According to PBEsol, an aluminum-for-silicon substitution in NiCoSi4 (P4/mmm) (under -1% of biaxial strain in the (001) plane, 1 in 16) has a lattice constant a of 3.733 Å, a lattice constant c of 5.435 Å, a mean distance from the doped site to its 4 nearest neighbours of 2.353 Å and a change in volume per atom of 0.673 %. According to LDA, CdZnTe2 (P-4m2) has a lattice constant a of 4.380 Å and a lattice constant c of 6.261 Å. According to r²SCAN, KO3Br (R3m) has a lattice constant a of 5.951 Å, a lattice constant c of 8.270 Å, a density of 3.279 g/cm³, a mean distance to the nearest neighbour of 1.907 Å and a mean distance from Br to its 3 nearest neighbours of 1.665 Å. Experiment gives KO3Br (R3m) a = 6.011, c = 8.152 Å and a density of 3.25 g/cm³. At the r²SCAN level, ullmannite nickel antimonide sulfide shows a lattice constant a of 5.929 Å. Experimentally, it has a = 5.91 Å (ullmannite, X-ray diffraction). At the PBE level, CsRbO6Cl2 (R3m) shows a lattice constant a of 6.238 Å and a lattice constant c of 18.68 Å. At the PBE level, a hafnium-for-scandium substitution in Ru2Sc (P6_3/mmc) (8.33% Hf) shows a lattice constant a of 5.126 Å, a lattice constant c of 8.641 Å, a mean distance from the doped site to its 16 nearest neighbours of 3.064 Å and a change in volume per atom of -0.068 %. According to PBEsol, LaKC2O6 (Pmn2_1) has a lattice constant a of 5.108 Å, a lattice constant b of 6.401 Å, a lattice constant c of 8.278 Å, a density of 3.657 g/cm³, a mean distance to the nearest neighbour of 1.549 Å and a shortest distance between two atoms of 1.282 Å. According to PBEsol, Ni substituting for Fe in La2FeAlO6 (R-3) (1 in 4) has a lattice constant a of 5.388 Å, a lattice constant c of 13.02 Å, a mean distance from the doped site to its 6 nearest neighbours of 2.001 Å and a change in volume per atom of 1.080 %. According to r²SCAN+D3(BJ), ZrHf2S5Se (P3m1) has a lattice constant a of 3.660 Å and a lattice constant c of 17.72 Å. According to PBE, a tantalum-for-lanthanum substitution (5-fold site) in BiLa2 (I4/mmm) (1 in 20) has a lattice constant a of 4.667 Å, a lattice constant c of 18.43 Å, a mean distance from the doped site to its 5 nearest neighbours of 3.199 Å and a change in volume per atom of -2.876 %. At the PBEsol level, Al4SbAs3 (P-43m) shows a lattice constant a of 5.804 Å. At the PBE level, InAlAsSb (R3m) shows a lattice constant a of 4.395 Å and a lattice constant c of 21.41 Å. According to r²SCAN, hafnium zirconate (Pc) has a lattice constant a of 5.069 Å, a lattice constant b of 5.043 Å and a lattice constant c of 5.253 Å. According to PBEsol, AlBP2 (P-4m2) has a lattice constant a of 3.472 Å and a lattice constant c of 5.222 Å. According to PBEsol, Zn substituting for Al in AlBN2 (P3m1) (1 in 9) has a lattice constant a of 2.839 Å, a lattice constant c of 4.717 Å, a mean distance from the doped site to its 4 nearest neighbours of 1.908 Å and a change in volume per atom of 0.244 %. According to PBEsol, antiferrodistortive strontium titanium trioxide has a lattice constant a of 5.496 Å, a lattice constant c of 7.816 Å, a density of 5.162 g/cm³, a mean distance to the nearest neighbour of 2.088 Å and a mean distance from Sr to its 12 nearest neighbours of 2.755 Å. Experiment gives SrTiO3 (I4/mcm) a = 5.511, c = 7.796 Å (diffraction). Experiment gives SrTiO3 (isometric, Pm-3m) a density of 5.13 g/cm³ (single crystal).